DFT results

## In3N2P [Cc], neutral O interstitial, 36-atom cell
HISS results
theoretical largest spacing between adjacent energy levels near the Fermi level: 0.850 eV
theoretical HOMO-LUMO energy gap ΔEHL: 0.850 eV

## CdHgSe2 [P1]
HSE06 results
theoretical largest spacing between adjacent energy levels near the Fermi level: 0.615 eV
theoretical HOMO-LUMO energy gap ΔEHL: 0.615 eV

## monoclinic Y2C3N6 [C2/m], As substitutional on C (AsC) (site 2 of 2), 1 in every 9 substituted
GW (G₀W₀@r²SCAN) results
theoretical largest spacing between adjacent energy levels near the Fermi level: 1.931 eV
theoretical HOMO-LUMO energy gap ΔEHL: 1.931 eV

## rhombohedral VBaF6 [R-3m]
AM05 results
theoretical largest spacing between adjacent energy levels near the Fermi level: 3.204 eV
theoretical HOMO-LUMO energy gap ΔEHL: 0.000 eV

## rhombohedral ZnGaInO4 [R3m], Mg substitutional on Ga (MgGa), 1 in every 4 substituted
HSE06 results
theoretical largest spacing between adjacent energy levels near the Fermi level: 2.911 eV
theoretical HOMO-LUMO energy gap ΔEHL: 0.000 eV
M_tot per cell: 1 μ_B
largest local magnetic moment (spin contribution): 0.162 μ_B
experiment: undoped ZnGaInO4 (R-3m): band gap = 3.5 eV (single crystal)

## orthorhombic BeSiN2 [Pna21], Cu substituting for Si, 1 in 8
r2SCAN results
theoretical largest spacing between adjacent energy levels near the Fermi level: 4.569 eV
theoretical HOMO-LUMO energy gap ΔEHL: 0.748 eV

## wolframite WNiO4, Sb substitutional on W (SbW), 1 in every 4 substituted
r²SCAN+rVV10 results
remark: not the ground state
theoretical largest spacing between adjacent energy levels near the Fermi level: 1.123 eV
theoretical HOMO-LUMO energy gap ΔEHL: 0.000 eV
experiment: WNiO4 (P2/c): optical gap = 3.0 eV (from a Tauc plot that assumes an indirect gap, at room temperature, by optical absorption, on a platelet of compacted powder)

## Cu2ZnSnS4 [I-42m], Ca substituting for Zn, 1 in 4
HSE06 results
theoretical largest spacing between adjacent energy levels near the Fermi level: 1.268 eV
theoretical HOMO-LUMO energy gap ΔEHL: 1.268 eV